Simulation summary

HSE06 gives scheelite-type barium molybdate a cell volume per atom of 16.8 Å3/atom. In experiments on BaMoO4 (I41/a), the volume is 16.67 Å³/atom (298 K, diffraction).
HSE06 gives Mg3Pt3Zn2 (Immm, no. 71) (+1.5% biaxial strain in the (001) plane) a computed electronic band gap of 0.00 eV.
CHGNet 0.3.0 (machine-learned potential) gives RbZnAuTe2 (Cmme, no. 67) (-1.2% biaxial strain in the (010) plane) a total energy per atom referenced to zero strain of 0.461 meV/atom and an average in-plane stress (tensile positive) of -0.159 GPa.
rMS-RPBEl gives Zr3W2 (I4/mmm, no. 139) a density of electronic states g(E) within roughly 0.2 eV on either side of the Fermi level of 1.472 states/eV per atom.
MS1 gives SrIn (P63/mmc, no. 194) an energy relative to the R-3m phase of 19.76 meV/atom.
PBEsol gives L12 ScPd3 (Pm-3m) a cell volume per atom of 15.3 Å3/atom. In the lab, it shows a volume of 15.50 Å³/atom (diffraction).
r2SCAN predicts that V3Se (I-42m, no. 121) (+4.5% uniaxial strain along [001], other dimensions held) has a density of electronic states g(E) within roughly 0.4 eV on either side of the Fermi level of 0.873 states/eV per atom, a total energy per atom referenced to zero strain of 23.15 meV/atom and a uniaxial stress (tension positive) of 11.26 GPa.
SevenNet-0 (machine-learned potential) gives Co5Cu2 (C2/m) a ΔHf of 0.11 eV/atom.
PBEsol gives MnHgI2 (C2/m, no. 12) a largest local spin magnetic moment μ_spin of 4.169 μ_B.
MACE-MPA-0 (machine-learned potential) predicts that WIr2Co (Cmcm, no. 63) has a lowest q = 0 optical phonon frequency ν_opt (minus sign if imaginary) of 89.69 cm^-1.
rVV10 gives C12H36Br2P4Tc (I-42m, no. 121) (at 2 GPa) a volumetric change of -9.841 %.
HSE06 predicts that CoMoSe4 (P2/c, no. 13) has a cell volume per atom of 18.2 Å3/atom.